First-principles data

Formula	Symmetry	Case	Functional	Calculated band gap [eV]	experiment
WMoN2	Pmc21	-3% biaxial strain in the (100) plane	DFT (PBEsol)	0.00	-
MgZn3O4	P-43m	-1.5% uniaxial strain along [001]	HSE06 hybrid DFT	2.90	Mg0.25Zn0.75O (alloy, wurtzite, P63mc): band gap 3.8 eV (film, 300 K, optical absorption)